DFT-r2SCAN gives Te3MoO12 (P4/mmm) (remark: doubtful) a hole effective mass m_h* harmonically averaged over directions of 1.181 m_0.
PET-OMat-S (machine-learned potential) gives Ti3NbO8 (No. 12) (-2% (001) biaxial strain) an energy relative to the unstrained structure of 8.280 meV/atom and a half-trace of the in-plane stress tensor (compression negative) of -5.888 GPa.
LAK gives Sr3Si2Sb4 (No. 15) a formation energy from the elements of -0.64 eV atom⁻¹.
DFT-PBE gives Ge2ZrTiO6 (No. 123) (under an applied pressure of 4 GPa) a volume per atom of 12.6 Å³/atom.
DFT-PBE gives CrHfN2 (No. 123) a calculated density of 10.11 g/cm³, an average nearest-neighbor distance ⟨d_NN⟩ of 2.185 Å, a lattice parameter a of 3.118 Å, a cell length c of 4.370 Å and a mean Cr-site bond distance (CN = 6) of 2.198 Å.
DFT-PBEsol gives Pb2MnBa (No. 139) a magnetic moment per atom of 0.00 μB/atom.
PBE+D3(BJ) predicts that PbSi5N8 (No. 82) (remark: doubtful: it includes the strain energy of another functional's geometry) has a formation energy from the elements of -0.66 eV atom⁻¹.
DFT-r2SCAN predicts that AlB2-type vanadium diboride (-3% (0001) biaxial strain, out-of-plane dimension fixed) (remark: without LO-TO splitting) has a top zone-centre optical mode of 1055 cm^-1.
rev-vdW-DF2 gives Sn2Ge2SeS2Te (No. 6) (under uniaxial strain of -1.6% in the [001] direction) a d_max from Te to its first coordination shell of 2.915 Å and an average strain perpendicular to the loading direction of 0.437 %.
PBE0 predicts that Mg2ZnO3 (P-3m1) (-2.4% uniaxial strain along [0001]) has a theoretical minimum direct band gap of 5.692 eV.
DFT-PBEsol predicts that PdCoGe2 (No. 4) (-2% (001) biaxial strain) has a mean density of states in a window of roughly ±0.2 eV centred on E_F of 0.506 states/eV per atom, an energy relative to the unstrained structure of 3.451 meV/atom and a half-trace of the in-plane stress tensor (compression negative) of -1.936 GPa.
DFT (LDA) gives 2H-SnS2 (P-3m1) (-2.4% biaxial strain in the (0001) plane) a theoretical minimum direct band gap of 1.745 eV. In experiments on unstrained SnS2 (P-3m1), the smallest direct gap is 2.88 eV (optical measurement).
DFT-PBEsol predicts that Co3Y (No. 166) (-2.4% (0001) biaxial strain, out-of-plane dimension fixed) has a magnetic moment per atom of 0.73 μB/atom. In the lab, unstrained Co3Y (R-3m) shows a saturation moment per atom of 0.3125 μB (polycrystal, 4.2 K, magnetisation isotherms to 10 T).
DFT-PBE predicts that cubic diamond (carbon) (-0.75% (111) biaxial strain) (remark: without LO-TO splitting) has a top zone-centre optical mode of 1317 cm^-1. In the lab, unstrained C (diamond, Fd-3m) shows a highest zone-centre phonon of 1332 cm⁻¹ (single crystal, T2g, Raman).
DFT-PBEsol gives ZnCd3S4 (No. 215) (at the lattice parameters of Cd3ZnSe4) an average nearest-neighbor distance ⟨d_NN⟩ of 2.523 Å and a mean S-site bond distance (CN = 4) of 2.589 Å.
PET-OMat-S (machine-learned potential) predicts that Fe3Ge (Pm-3m) has a volume per atom of 12.0 Å³/atom. As measured, Fe3Ge (P63/mmc) has a volume of 12.21 Å³/atom (diffraction).
PET-OMat-S+D3(BJ) (machine-learned potential) predicts that W4Se7Te (Cm) (+1.2% biaxial strain in the (100) plane) has an energy relative to the unstrained structure of 3.821 meV/atom and a half-trace of the in-plane stress tensor (compression negative) of 2.412 GPa.
rVV10 predicts that SnPbCl4 (No. 129) has a formation energy from the elements of -1.20 eV atom⁻¹.
DFT-PBE predicts that spinel MgV2O4 (Fd-3m) (remark: not the ground state) has a volume per atom of 10.8 Å³/atom. When it is measured, the volume is 10.66 Å³/atom (diffraction).
MACE-MPA-0+D3(BJ) (machine-learned potential) gives Ga3LuO6 (No. 146) (remark: without LO-TO splitting) a top zone-centre optical mode of 649 cm^-1.
PBE+D3(BJ) predicts that B4N3Sb (No. 187) has a volume per atom of 12.8 Å³/atom.
DFT-PBE gives TaHfVC3 (No. 164) (P-3m1 atomic arrangement with 0% mixed pairs) a mean density of states in a window of roughly ±0.4 eV centred on E_F of 0.320 states/eV per atom and an E_rel (reference: P-3m1 ordering, 33% unlike pairs) of 18.29 meV/atom.
HSE06@PBE predicts that GaInO3 (No. 8) has a theoretical minimum direct band gap of 2.864 eV. In experiments on GaInO3 (β-Ga2O3 type, C2/m), the band gap is 3.3 eV (approximate).
SevenNet-0 (machine-learned potential) predicts that K2Ge2Si2O7 (No. 164) has a volume per atom of 15.6 Å³/atom.
rev-vdW-DF2 gives Ge2InGaSe5 (No. 156) a formation energy from the elements of -0.36 eV atom⁻¹.
DFT-PBEsol gives Ni3CoGe2Si2 (No. 6) (+2.25% shear, axes [001] and [010]) a mean density of states in a window of roughly ±0.2 eV centred on E_F of 0.286 states/eV per atom, an energy relative to the unstrained structure of 2.116 meV/atom and a shearing stress (τ) of 2.437 GPa.
GW (G0W0@PBE) predicts that Zn4SeTe3 (No. 115) has a theoretical VBM–CBM gap of 1.99 eV.
GW (G0W0@PBE) gives potassium bromide (No. 221) (under an applied pressure of 2 GPa) a theoretical VBM–CBM gap of 6.81 eV. Experiment gives KBr (Fm-3m) at ambient pressure a band gap of 7.3 eV (threshold of recombination-luminescence excitation).
DFT-r2SCAN gives BiInNi2 (No. 31) a theoretical VBM–CBM gap of 0.00 eV.
DFT-PBE predicts that sodium zinc orthosilicate (No. 7) (-1.2% (001) biaxial strain) has an average electron effective mass of 0.42 m_0.
DFT-PBE gives PbAu2Na2Ge (No. 8) a d_min(Pb–first shell) of 2.877 Å and a d_max from Pb to its first coordination shell of 2.932 Å.
RPBE gives BaPbTeSe (R3m) (+1% uniaxial strain along [0001]) a volume per atom of 38.4 Å³/atom.